First-principles data

GGA-PBEsol run on Ni7PtGe7Si (Cm, no. 8), -1.6% biaxial strain in the (001) plane finished: cell length a = 11.35 Å, cell parameter along the b axis = 6.798 Å, cell parameter along the c axis = 5.459 Å, density = 9.011 g cm⁻³, average nearest-neighbour interatomic distance = 2.326 Å, shortest Ge nearest-neighbour distance = 2.310 Å
r2SCAN+D3(BJ) run on NbLiNCl (P-6m2, no. 187) finished: average DOS within approximately ±0.2 eV of the Fermi level = 0.503 states/eV per atom
GGA-PBEsol run on BiZnF6 (R-3, no. 148), +2.4% uniaxial strain along [0001], other dimensions held finished: average DOS within approximately ±0.2 eV of the Fermi level = 0.228 states/eV per atom, strain energy = 0.528 meV/atom, axial stress under uniaxial loading (tensile positive) = 1.175 GPa
SevenNet-0+D3(BJ) (machine-learned potential) run on orthorhombic BaBr2 (Pnma, no. 62), at 2 GPa finished: average volume per atom = 32 A^3/atom; vs observed: BaBr2 (Pnma) at ambient pressure: volume = 33.90 Å³/atom (diffraction)
GGA-PBEsol run on GeSi3 (Cm, no. 8) finished: cell length a = 20.16 Å, cell parameter along the b axis = 3.880 Å, cell parameter along the c axis = 6.719 Å, density = 3.154 g cm⁻³, average nearest-neighbour interatomic distance = 2.365 Å, β angle of the conventional unit cell = 109.5 deg
PBE+rVV10L run on Pt (Fm-3m) finished: average volume per atom = 15 A^3/atom; vs observed: volume = 15.08 Å³/atom (diffraction)
PBE0 run on TiHfO4 (Cm, no. 8) finished: theoretical energy gap = 5.5 eV; vs observed: TiHfO4 (orthorhombic, Pbcn): optical gap = 3.42 eV (film, as deposited, indirect allowed transition, XPS Hf:Ti 0.48:0.52, optical absorption)
PET-MAD-S 1.6 (machine-learned potential) run on Pb3S2Se (Immm, no. 71), -0.75% uniaxial strain along [100] (remark: without LO-TO splitting) finished: highest-frequency Γ mode without LO–TO splitting = 202 1/cm